## delafossite CuInO2, +4.5% shear strain between [1-100] and [11-20]
DFT (r2SCAN) results
strain energy E_s: 4.709 meV/atom
shear stress: 2.450 GPa

## ZnS (Cmcm, orthorhombic)
vdW-DF-C09 results
volume: 17.9 Å^3/atom
measured: ZnS (16-layer polytype, P63mc): volume 19.78 Å³/atom (diffraction)

## LiAuCl2 (R-3m, rhombohedral)
SevenNet-0 (machine-learned potential) results
Voigt–Reuss–Hill shear modulus: 4.39 GPa
VRH-averaged elastic modulus E: 12.11 GPa
elastic constant C11: 17.96 GPa
elastic constant C12: 6.95 GPa
elastic constant C13: 16.39 GPa
elastic constant C33: 75.51 GPa

## NbRhCo4 (F-43m), spins tetrahedral
DFT (PBEsol) results
net magnetic moment μ: 0.00 μB per atom